First-principles data

[PBEsol] InGaNSb (space group R3m), +1.6% biaxial strain in the (10-10) plane: calculated band gap = 0.00 eV
[LDA (VWN)+SOC] niningerite (magnesium sulphide): calculated band gap = 2.51 eV
[PBEsol] Ni5Cu3Al4 (space group P3m1), at 10 GPa: calculated band gap = 0.00 eV
[LDA] Mn3Fe3SnGe (space group P-6m2): calculated band gap = 0.00 eV
[r2SCAN0] ordered Ba0.5Sr0.5TiO3 (space group R3m): calculated band gap = 4.63 eV; vs experiment: Ba0.5Sr0.5TiO3 (alloy, Pm-3m): optical gap = 3.96 eV (film)
[PBEsol] K3NaCr2O8 (space group P-3m1), at 6 GPa: calculated band gap = 2.89 eV
[PBEsol] CrCdTe2 (space group R3m): calculated band gap = 0.00 eV
[HSE06@PBE] Cs2PdC2 (space group P-3m1): calculated band gap = 2.64 eV
[PBEsol] PbF2 (lead(II) fluoride) (space group Fm-3m), +1.2% biaxial strain in the (001) plane: calculated band gap = 4.19 eV; vs experiment: unstrained PbF2 (Fm-3m): band gap = 5.84 eV (298 K, reflectance)
[LDA (VWN)] IrCo2Ag (space group P4/mmm): calculated band gap = 0.00 eV
[r2SCAN] hexagonal lanthanum(III) bromide: calculated band gap = 3.57 eV; vs experiment: band gap = 5.9 eV
[PBE0] ordered AlAs0.25P0.75 (space group P-43m): calculated band gap = 2.68 eV
[GLLB-SC] TiO2-II (space group Pbcn): calculated band gap = 4.67 eV; vs experiment: TiO2 (Pbcn): band gap = 3.18 eV (powder, nanostructure, valence-loss EELS and UV-VIS diffuse reflectance)
[HSE06@PBE] ordered Ga0.75Al0.25Sb (space group Fmm2): calculated band gap = 1.05 eV
[PBE] Ag6STeCl2 (space group C2): calculated band gap = 0.50 eV
[PBE] ordered Na0.75Li0.25Br0.25Cl0.75 (space group R3m): calculated band gap = 4.53 eV